Simulation summary

Calculations on CoCuAl (I4mm) (uniaxial strain ε = -3.6% along [110]) with r2SCAN yield a volume of 11.4 Å³ per atom.

Calculations on AlInWO6 (P312) with SevenNet-0+D3(BJ) (machine-learned potential) yield a bulk modulus of 211 GPa.

Calculations on ZrTi2InB (P4/mmm) with PBEsol yield a resistivity times mean free path, ρλ (in the basal plane) of 14.84 10⁻¹⁶ Ω m², a resistivity times mean free path, ρλ (along c) of 15.35 10⁻¹⁶ Ω m², a Poisson's ratio (Hill average) of 0.215, a longitudinal speed of sound in a polycrystal of 6.433 km/s, a transverse speed of sound in a polycrystal of 3.877 km/s and an elastic Debye temperature of 495.6 K.

With LDA, we obtain for Ti3VCN (Imm2) a density of states within about 0.2 eV of the Fermi level of 0.516 states/eV per atom.

With BEEF-vdW, we obtain for ordered Mg0.2Cd0.2Zn0.6Te (R3m) a formation energy of -0.54 eV per atom.

With BEEF-vdW, we obtain for NbW2S4Te2 (Cm) (4.5 GPa) a density of states within about 0.2 eV of the Fermi level of 0.464 states/eV per atom.

With HSE06, we obtain for BeAg2SnTe4 (I-42m) (+0.75% shear deformation between [100] and [001]) an energy relative to the unstrained cell of 0.124 meV/atom and a shear stress of 0.175 GPa.

With HSE06, we obtain for NaLi2O9 (Imm2) a theoretical band gap of 0.00 eV.

Calculations on Fe3InSn2 (P6/mmm) with HSE06 (remark: not the ground state; doubtful) yield an elastic constant C44 of 32.45 GPa, a Poisson's ratio (Hill average) of 0.235, a longitudinal speed of sound in a polycrystal of 4.255 km/s, a transverse speed of sound in a polycrystal of 2.504 km/s and an elastic Debye temperature of 308.1 K.

Calculations on TaRhCu2 (I4/mmm) with PBEsol+DMFT yield a largest lasting moment of a d shell in the paramagnet of 0.039 μB, a largest instantaneous moment of a d shell of 1.207 μB and a mass enhancement of the quasiparticles of 1.021.

With PBEsol, we obtain for Cr2Pt4NiPd (I4/mmm) a density of states within about 0.4 eV of the Fermi level of 1.145 states/eV per atom, a spin polarisation near the Fermi level of 60.96 %, a shear modulus (Hill average) of 112.7 GPa, a Young's modulus (Hill average) of 292.6 GPa, a highest zone-centre vibration of the computed cell of 258.6 cm⁻¹ and a largest spin moment on one atom of 2.625 μB.

Calculations on Sr2Ru4GaGeAs2 (Amm2) with HSE06 yield a formation energy of -0.68 eV per atom.

As measured, Sc2Si2O7 (C2/m) has a volume of 11.47 Å³/atom (diffraction). Calculations on Sc2Si2O7 (scandium pyrosilicate) (P2_1/c) with PBEsol yield a volume of 11.3 Å³ per atom.

Calculations on GaB2P3 (P3m1) with WC yield a shear modulus (Hill average) of 78.05 GPa, a Young's modulus (Hill average) of 193.0 GPa, an elastic constant C11 of 211.8 GPa, an elastic constant C12 of 54.77 GPa, an elastic constant C13 of 68.96 GPa and an elastic constant C33 of 310.1 GPa.

In the lab, Ti2AlC (P63/mmc) shows a density of 4.11 g/cm³. Calculations on Ti2AlC (R-3m) with r2SCAN yield a lattice constant a of 3.056 Å, a lattice constant c of 20.66 Å, a density of 4.016 g/cm³ and a mean distance to the nearest neighbour of 2.302 Å.

With PBEsol, we obtain for RbGeAs (P3m1) a shear modulus (Hill average) of 19.18 GPa, a Young's modulus (Hill average) of 48.29 GPa, an elastic constant C11 of 69.12 GPa, an elastic constant C12 of 19.16 GPa and an elastic constant C13 of 19.79 GPa.

With PBEsol, we obtain for Ti3AlN2 MAX phase (lattice fixed to that of Ti3GaN2) a density of states within about 0.4 eV of the Fermi level of 0.438 states/eV per atom.

Calculations on CaCo2Si2 (I4/mmm) (+2.4% biaxial strain in the (001) plane, other dimensions held) with r2SCAN yield a lowest optical phonon at the zone centre (negative if imaginary) of 198.5 cm⁻¹.

With LAK, we obtain for ZrHgS2 (R-3m) a hole mass (harmonic mean over directions) of 0.993 m_e.

Calculations on MgY2B6 (P6/mmm) with PET-MAD-S 1.6 (machine-learned potential) yield a bulk modulus of 136 GPa.

With PET-OMAD-S (machine-learned potential), we obtain for CdGa4Sb4Se (R3m) a bulk modulus of 48 GPa.

With HSE06, we obtain for Rb2TlI3 (Immm) a formation energy of -1.41 eV per atom.

Calculations on BaCN2 (barium carbodiimide) (R-3m) with HSE06 yield a theoretical band gap of 4.04 eV.

Calculations on Nb4C3N (P4/mmm) with HSE12 yield a density of states within about 0.2 eV of the Fermi level of 0.306 states/eV per atom.